With r2SCAN, for the best-conducting or the mean polarisation, we obtain for trigonal Ta₂CS₂ (P-3m1, #164) (remark: above a zero of ε1 at 1.80 eV that is too damped to count) a lowest plasmon energy for the most conductive or the average polarisation of 22.67 eV. With r2SCAN, we obtain for cubic BaScInWO₆ (F-43m, #216) a shear modulus of 78 GPa and a Young's modulus of elasticity of 202 GPa. With r2SCAN+U, we obtain for rhombohedral BiMnO₃ (R3, #146) a theoretical bandgap of 0.00 eV. Experimentally, BiMnO3 (monoclinic distorted perovskite, C2/c) has a band gap of 0.9 eV (powder, soft X-ray emission and absorption). Calculations on the (111) surface of Cu3Ge (I4/mmm) with r2SCAN yield a specific surface energy of 1.12 J/m². With r2SCAN, we obtain for trigonal Ba₂Nb₃O₉ (P-3m1, #164) a formation energy from the elements of -3.10 eV atom⁻¹. Calculations on LiAuGa2Te4 (I-4) with r2SCAN+rVV10 yield an average volume per atom of 29.3 Å³ per atom. With r2SCAN, we obtain for TcAlGe (I4mm) a net spin moment of 0.00 μB/atom. With r2SCAN+rVV10, we obtain for the (110) surface of NaAlTe2 (I4/mcm) a specific surface energy of 0.26 J/m². With r2SCAN, we obtain for ScWC2 (R-3m) an RMS Fermi velocity vF,rms of 5.35 10⁵ m/s, a plasma frequency along the a axis of 5.34 eV, a b-axis plasma energy ħω_p of 5.34 eV and a plasma frequency ωp along c of 4.98 eV. Calculations on LiBeSb (P63mc) with r2SCAN yield a volumetric mass density of 4.50 g cm⁻³, a ΔE vs. competing phases of 15 meV atom⁻¹ and a cohesive energy per atom of 2.97 eV atom⁻¹. Calculations on tetragonal Li₃Pt₂In₃ (P-4m2, #115) (wavelength: 633, thickness: 10) with r2SCAN yield a b* color value (+ yellow, − blue) of 24, a CIELAB chroma C*ab of 27, a solar absorptance of a flat surface of 26 %, a light transmittance τv of a layer of thickness 10 nm under daylight illumination of 57 %, a width of the photon-energy range with indefinite permittivity of 0.00 eV and a difference in %R between polarizations (λ = 633 nm) of 6 points. With r2SCAN+U, we obtain for triclinic NiGaO₃ (P-1, #2) a formation energy from the elements of -1.50 eV atom⁻¹.